DFT results

Ge2 Sn2 Sr1, slab cut parallel to the (11-20) plane, about 10 Å thick (on the ordered crystal's own axes), with Pb for the outermost Sn by HSE06 → calculated band gap 0.00 eV
ordered Sr0.5Ca0.5F (R-3m), (10-10) face, 11.8 Å film by LDA → work function 1.72 eV
Cu2 Ni2 Ru1 (R-3m), (10-11) face, 4.4 Å film by PBEsol → density of states within about 0.2 eV of the Fermi level 1.388 states/eV per atom
Ca1 Y8 (I4/mmm) by LDA → density of states within about 0.2 eV of the Fermi level 1.719 states/eV per atom
antiperovskite Cr3NAs by r2SCAN → volume 11.4 Å³/atom; vs lab value: volume 11.59 Å³/atom (diffraction)
Y2Fe3Al (R-3m), Zr substituting for Y, 1 in 8 by PBEsol → density of states within about 0.4 eV of the Fermi level 0.969 states/eV per atom, spin polarisation near the Fermi level -20.52 %, net spin moment of the cell 14.46 μB, largest spin moment on one atom 1.578 μB
Al1 Ir1 O4 (Cmmm), (100) face, 12.4 Å film by PBEsol → work function 7.22 eV
Ag1 Ni1 O2 (C2/m), (100) face, 5.2 Å film by HSE06 (remark: doubtful: this k-mesh is coarse for a metal) → ionization energy 6.04 eV
Ge9C (R3m), (11-20) surface, 5.8 Å film by r2SCAN → surface energy 0.82 J/m2
Ga4 V2 Zr1 (I4/mmm), Ta substituting for Zr (Ta_Zr), 1 in 4 by PBEsol → substitution energy 1.53 eV
In3 Sc1 Zr3 (P6_3/m), (0001) face, 12.2 Å film by MS-PBEl → calculated band gap 0.00 eV
Ir1 Rh9 Ti2 (P4/mmm) by HSE06 → density of states within about 0.4 eV of the Fermi level 0.575 states/eV per atom
rock-salt PbTe (Fm-3m), Re substituting for Pb, 3.7% Re by r²SCAN+rVV10 (remark: doubtful: the moment doesn't fit the electron count, so bands are partly filled on this k-mesh) → net spin moment of the cell 1.477 μB, largest spin moment on one atom 1.102 μB
Na5HCl3F (Cm) by vdW-DF2 (remark: doubtful: it includes the strain energy of another functional's geometry) → formation energy -1.96 eV/atom
AgFeO2 (C2/c), (001) surface, 5.0 Å film by PBEsol → surface energy 0.52 J/m2
ordered Ta0.5Nb2.5VC2 (Pm), neutral Ta-on-Nb antisite (Ta_Nb) (site 1 of 5), 24-atom cell by r2SCAN → mean outward shift of the defect site's first shell of neighbours -0.007 Å, largest shift of a host atom 0.013 Å